Task: estimate the AM05 result for MgZn2S3 (Imm2, no. 44).
Answer: V/N 20.5 A^3/atom

As measured, Mo3Al (A15, Pm-3n) has a band gap of 0 eV (a metal, no gap).
Task: estimate the DFT-LDA result for Mo3Al (Immm).
Answer: calculated band gap E_g 0.00 eV

Q: What does GGA-PBEsol give for ordered In0.5Ga0.5VO4 (C2/m, no. 12)?
A: The enthalpy of formation is -2.16 eV atom⁻¹.

Task: estimate the vdW-DF3-opt1 result for NbSi5C6 (P3m1).
Answer: enthalpy of formation -0.14 eV atom⁻¹

Q: What does PET-OMat-S (machine-learned potential) give for ordered Cd0.5Hg0.5S0.5Te0.5 (Pm, no. 6)?
A: The θ_D^el is 155.1 K.

Q: What does HSE06+BSE give for InAl2N3 (I-4m2, no. 119) (uniaxial strain ε = +1.5% along [110])?
A: The n(589 nm) with excitonic effects is 2.487.

Task: estimate the HSE result for LaLuIr4B4N2 (Cmmm, no. 65).
Answer: V/N 12.3 A^3/atom

Q: What does PET-MAD-S 1.6+D3(BJ) (machine-learned potential) give for K2RbSc3S6 (Cm, no. 8)?
A: The bulk modulus B_0 is 52 GPa.

Q: What does r²SCAN give for TcAgF6 (R-3, no. 148)?
A: The calculated band gap E_g is 0.00 eV.

Q: What does r²SCAN give for ordered In1.5Ga0.5Se3 (R3, no. 146) (at the lattice parameters of In3GaS6)?
A: The softest optical mode frequency at q = 0 (negative if unstable) is 47.34 1/cm.

Task: estimate the Stillinger-Weber (force field) result for Cd5SSe3Te (R3m).
Answer: elastic tensor component C44 27.41 GPa, ν_VRH 0.263, aggregate compressional wave velocity V_P 3.995 km/s, S-wave velocity of the polycrystalline material 2.265 km/s and θ_D^el 246.2 K

Q: What does HSE give for LiTlBr2 (Cmcm, no. 63)?
A: The enthalpy of formation is -1.34 eV atom⁻¹.

Task: estimate the MS2 result for InAl2PAs2 (I-4m2, no. 119) (P = 3 GPa).
Answer: calculated minimum direct band gap 1.713 eV

As measured, EuC2 (C2/c) has a saturation moment per atom of 2.233 μB (ceramic, 2.5 K, vibrating sample magnetometry up to 14 T).
Q: What does mBEEF give for EuC2 (I4/mmm, no. 139)?
A: The magnetic moment is 2.31 μB per atom.

Q: What does DFT-LDA give for La3LuO6 (P3m1, no. 156) (P = 15 GPa)?
A: The V/N is 13.4 A^3/atom.

Task: estimate the PET-OMat-S (machine-learned potential) result for half-Heusler ZrPtSn.
Answer: enthalpy of formation -1.04 eV atom⁻¹

Q: What does optB86b-vdW give for TiV2C2 (Immm)?
A: The V/N is 11.0 A^3/atom.

Q: What does r2SCAN+SOC give for In2GaAs2Sb (P3m1) (+1.6% uniaxial strain along [0001], other dimensions held)?
A: The energy relative to the unstrained structure is 2.491 meV per atom and the σ (uniaxial, tension positive) is 1.713 GPa.

Q: What does revTPSS give for ordered Ti0.5Zr0.5Zn (Fm-3m, no. 225) (at the lattice parameters of HfZrZn2)?
A: The calculated band gap E_g is 0.00 eV.

Q: What does HSE give for Zr4In2BO (P-3m1)?
A: The DOS within ~0.2 eV of E_F is 0.455 states/eV per atom.

Task: estimate the r2SCAN+D3(BJ) result for monoclinic ZnWO4 (uniaxial strain ε = +1.2% along [001]).
Answer: calculated minimum direct band gap 3.342 eV

Q: What does PET-OMAD-S+D3(BJ) (machine-learned potential) give for Tl2Ga3P3S3 (Pm, no. 6) (at the lattice parameters of Tl2In3P3S3)?
A: The softest optical mode frequency at q = 0 (negative if unstable) is 33.14 1/cm.

Task: estimate the GAM result for WSTe (P-3m1, no. 164).
Answer: calculated band gap E_g 0.44 eV

As measured, unstrained AlSb (phase not stated) has a smallest direct gap of 2.3 eV (0 K, at zone centre).
Task: estimate the DD-PBE0 result for wurtzite AlSb (P6_3mc, no. 186) (under biaxial strain of -2.25% in the (0001) plane).
Answer: calculated minimum direct band gap 1.738 eV

Q: What does GGA-PBEsol give for ordered Sc0.5In0.25Al0.25N (P2/m, no. 10)?
A: The θ_D^el is 724.6 K.

Task: estimate the r²SCAN result for LiBaAs (P63/mmc).
Answer: enthalpy of formation -1.20 eV atom⁻¹

Q: What does AM05 give for Co6ZnGaPb4 (P6/mmm, no. 191) (remark: doubtful: it includes the strain energy of another functional's geometry)?
A: The enthalpy of formation is 0.27 eV atom⁻¹.

Task: estimate the evGW@r2SCAN result for Rb2AgCuTe2 (P-6m2, no. 187) (at the lattice parameters of K2AgCuTe2).
Answer: calculated band gap E_g 1.72 eV

Q: What does r²SCAN give for SrAuP (P-6m2)?
A: The bulk modulus B_0 is 72 GPa.

Q: What does r²SCAN give for Ta2WAl (P4/mmm, no. 123)?
A: The ab-plane electron-phonon resistivity at 300 K is 20.54 μΩ-cm, the c-axis electron-phonon resistivity at 300 K is 37.01 μΩ-cm, the electron-phonon interaction constant lambda is 0.264 and the electronic mean free path at T = 300 K is 8.224 nm.

Q: What does HSE06+BSE give for ordered Sr0.5Ca0.5SnO3 (Imm2, no. 44)?
A: The n(589 nm) with excitonic effects is 2.046.

Task: estimate the GGA-PBEsol result for SrCaNI (P-3m1).
Answer: calculated minimum direct band gap 2.018 eV